First-principles data

MS-PBEl run on CsRbK2I4 (P2/m) finished: formation energy per atom = -1.6 eV atom⁻¹
HSE06 hybrid DFT run on CsO3 (P21) finished: mean atomic volume = 21 Å³/atom
GGA-PBEsol run on AuAs (P-3m1) finished: ρλ along the c-axis = 18.41 10⁻¹⁶ Ω m²
HSE06 hybrid DFT run on Ba5Se4Te (I4/m), with the lattice vectors of Sr5Se4Te finished: softest optical mode frequency at q = 0 (negative if unstable) = 47.36 cm-1
HISS run on Cd2AsBr (I-42d) finished: mean atomic volume = 31 Å³/atom
r2SCAN-L run on ScAgCd2 (Fm-3m) finished: mean atomic volume = 20 Å³/atom
r2SCAN meta-GGA run on Y4PSbBi2 (P2/m) finished: formation energy per atom = -1.3 eV atom⁻¹
PET-OMAD-S (machine-learned potential) run on Ti2RuRh (Fm-3m) finished: longitudinal acoustic velocity (polycrystalline average) = 5.603 km/s, S-wave velocity of the polycrystalline material = 2.530 km/s, ΘD (elastic) = 350.1 K
PET-OMat-S (machine-learned potential) run on Pd2AuCu3 (P4/mmm) finished: elastic tensor component C11 = 149.9 GPa, elastic tensor component C12 = 151.1 GPa, elastic tensor component C13 = 138.2 GPa, elastic tensor component C33 = 179.8 GPa, elastic tensor component C44 = 82.89 GPa
MS-B86bl run on Ag2CuAl (P4mm) finished: formation energy per atom = -0.1 eV atom⁻¹
PET-OMat-S (machine-learned potential) run on Ge6SSe4Te (P3m1) (remark: without LO-TO splitting) finished: ω_max(Γ) = 246 cm-1
PET-OMAD-S (machine-learned potential) run on La3GaO (Pm-3m) finished: mean atomic volume = 25 Å³/atom
HSEsol run on LiAgAl2S4 (I-4) finished: mean atomic volume = 20 Å³/atom
r2SCAN meta-GGA run on AgAlSiO4 (I-4) (remark: doubtful) finished: harmonic average of the effective mass of holes over crystal directions = 2.879 mₑ
GGA-PBEsol run on VPt3 (Pm-3m), +2% uniaxial strain along [111], other dimensions held (remark: doubtful) finished: avg. Fermi velocity vF = 2.441 10⁵ m/s
GAM run on CaZn2SO6 (R-3) (remark: doubtful) finished: harmonic average of the effective mass of holes over crystal directions = 3.880 mₑ
PBEsol on HSE06 bands with spin–orbit coupling run on wurtzite BP (remark: doubtful) finished: hole mobility in the ab plane at 300 K = 2168 cm²/Vs, mobility of holes in the c direction at 300 K = 1718 cm²/Vs, 300 K average hole mobility in the plane of the applied strain = 2168 cm²/Vs, hole mobility μh normal to the plane of strain at 300 K = 1718 cm²/Vs; vs measured: BP (F-43m): hole mobility 500 cm²/(V s) (300 K, drift mobility, purest material), hole mobility 70 cm²/(V s) (300 K); BP (sphalerite, F-43m): hole mobility 70 cm²/(V s) (300 K, low-temperature form)
mTASK run on AlBP2 (P-4m2), -1.5% [110] uniaxial strain, lateral dimensions fixed finished: calculated direct gap Eg,dir = 1.596 eV
HSE06 hybrid DFT run on SnSTe (I2_12_12_1) finished: calculated band gap Eg = 1.9 eV
GGA-PBEsol run on Al4As3Sb (P-4m2) (remark: doubtful) finished: ⟨ε∞⟩ = 10.28, average lattice thermal conductivity at 300 K = 33.97 W m-1 K-1, κph(300 K) perpendicular to the c axis = 38.04 W m-1 K-1, lattice thermal conductivity in the c direction at 300 K = 25.84 W m-1 K-1, κl,avg (300 K, no isotope scattering) = 34.29 W m-1 K-1, static refractive index n(0) averaged over directions = 3.205
DD-RSH-CAM run on CaMgO2 (Pmmn), +0.8% biaxial strain in the (001) plane finished: calculated band gap Eg = 7.5 eV
r2SCAN meta-GGA run on HfV3P2 (I4mm), under biaxial strain of +1.5% in the (110) plane finished: strain along the (110) plane normal = -0.657 %
PET-MAD-S 1.6 (machine-learned potential) run on Nb3V2Cr (Cmmm), under biaxial strain of +1.2% in the (001) plane (remark: without LO-TO splitting) finished: ω_max(Γ) = 241 cm-1
HSE06 hybrid DFT run on Ag4TiTe4 (I-42m) finished: calculated band gap Eg = 1.6 eV
r2SCAN meta-GGA run on ScTiCo4Al2 (P4/mmm) finished: calculated band gap Eg = 0.0 eV
DFT-LDA run on SrMgAuSi2 (I-4m2) finished: D(E) averaged from about 0.2 eV below to about 0.2 eV above EF = 0.236 states/eV per atom
r2SCAN meta-GGA run on HfZrCO (P4/mmm) (remark: without LO-TO splitting) finished: ω_max(Γ) = 543 cm-1
HISS run on TiNb2Mo3 (P4/mmm) finished: calculated band gap Eg = 0.0 eV
r2SCAN meta-GGA run on SnGe3C2 (P3m1), P = 5 GPa finished: softest optical mode frequency at q = 0 (negative if unstable) = 65.00 cm-1
HSE06 hybrid DFT run on Ni2B (I4/mcm), P = 8 GPa finished: mean atomic volume = 8 Å³/atom; vs measured: Ni2B (I4/mcm) at ambient pressure: volume 8.82 Å³/atom (diffraction)
DFT-LDA run on CaPtGaAl2 (I4mm) finished: D(E) averaged from about 0.2 eV below to about 0.2 eV above EF = 0.406 states/eV per atom
WC run on Cu3SbS4 (P-43m), +2.4% uniaxial strain parallel to [111] finished: D(E) averaged from about 0.2 eV below to about 0.2 eV above EF = 0.294 states/eV per atom